rutile titanium dioxide was studied in PET-MAD (a learned potential that was trained on r2SCAN), at its own relaxed structure and not DFT's, where its formation enthalpy equals -3.3 eV per atom. Experiment gives TiO2 (P42/mnm) a formation enthalpy of -944 kJ/mol, or -3.261 eV/atom (rutile, 298 K). Within r2SCANh, M'-yttrium tantalate is found to have a formation enthalpy of -3.6 eV per atom. As measured, it has a formation enthalpy of -2067 kJ/mol (M' monoclinic, powder, 298 K, oxide melt solution calorimetry with literature oxide enthalpies). Within rVV10, otavite (cadmium carbonate) (space group R-3c) is found to have a formation enthalpy of -1.5 eV per atom. When CdCO3 (R-3c) is measured, the formation enthalpy is -751.9 kJ/mol (hexagonal, 298 K). Within vdW-DF3-opt2, cubic Co2FeSi (cobalt iron silicide) (space group Fm-3m) is found to have a formation enthalpy of -0.3 eV per atom. Measurements on it find a formation enthalpy of -154 kJ/mol (powder, 298 K, high-temperature direct synthesis calorimetry). Within optB88-vdW, cadmium telluride is found to have a formation enthalpy of -0.4 eV per atom. Measurements on CdTe (F-43m) find a formation enthalpy of -24.3 kcal/mol (sphalerite). tetragonal KAg2PS4 (space group I-42m) was studied in rev-vdW-DF2, where its formation enthalpy equals -0.5 eV per atom. Within RPBE, CsLu7Se11 (space group Cmce) is found to have a formation enthalpy of -1.7 eV per atom. orthorhombic tetraindium tritelluride (space group Pnnm) was studied in DFT (PBE), where its formation enthalpy equals -0.3 eV per atom. As measured, it has a formation enthalpy of -235.5 kJ/mol (powder, 298.15 K, bomb calorimetry of the reaction with Te to InTe). Within rev-vdW-DF2, CsCl-type TmAu (space group Pm-3m) is found to have a formation enthalpy of -0.9 eV per atom. orthorhombic Ba2BiFeS5 (barium bismuth iron sulfide) (space group Pnma) was studied in DFT (PBE), where its formation enthalpy equals -1.2 eV per atom. Within PET-OMat (a learned potential that was trained on PBE), at its own relaxed structure and not DFT's, β-Ti3Au (space group Pm-3n) is found to have a formation enthalpy of -0.4 eV per atom. monoclinic molybdenum sesquisulfide (space group P2_1/m) was studied in OFR2, where its formation enthalpy equals -0.8 eV per atom. When it is measured, the formation enthalpy is -102 kcal/mol (298 K).